Simulation summary

trigonal K3Fe2Cl9 (No. 164) by r2SCAN+U+rVV10 → volume 24.4 Å^3/atom
RbNa5O3 (P4/nmm) by DFT (r2SCAN) → volume 15.1 Å^3/atom
rhombohedral Ba2CuO2Br (No. 166) by HSEsol → volume 25.2 Å^3/atom; vs experimental value: volume = 25.94 Å³/atom (diffraction)
rhombohedral NiMn2TiO6 (No. 146) by r2SCAN+rVV10 → volume 9.8 Å^3/atom
Sr5Sn3 (I4/mcm) by DFT (r2SCAN) → volume 38.1 Å^3/atom; vs experimental value: volume = 36.60 Å³/atom (diffraction)
tetragonal LaGaN2 (No. 122) by HSEsol → volume 14.1 Å^3/atom
orthorhombic BaSbAs (No. 65) by r2SCAN+rVV10 → volume 31.7 Å^3/atom
orthorhombic V2TcSi (No. 40) by DFT (r2SCAN) → volume 12.9 Å^3/atom
monoclinic ScNbSe4 (No. 10) by DFT (r2SCAN) → volume 24.7 Å^3/atom
tetragonal CoScI4F (No. 112) by r2SCAN+U → volume 36.7 Å^3/atom
monoclinic KNbWO6 (No. 6) by DFT (r2SCAN) → volume 12.9 Å^3/atom
hexagonal Ti3NbSn2B4 (No. 187) by DFT (PBE) → volume 13.2 Å^3/atom
monoclinic LiFe2F6 (No. 5) by r2SCAN+U → volume 11.0 Å^3/atom; vs experimental value: LiFe2F6 (P42nm): volume = 11.34 Å³/atom (diffraction)
trigonal CsAu3S2 (No. 164) by hybrid DFT (HSE06) → volume 33.1 Å^3/atom; vs experimental value: volume = 28.11 Å³/atom (diffraction)
orthorhombic SbSBr (No. 62) by r2SCAN+rVV10 → volume 26.8 Å^3/atom; vs experimental value: volume = 26.01 Å³/atom (diffraction)
triclinic LiMgH2(BH4) (No. 2) by DFT (r2SCAN) → volume 9.2 Å^3/atom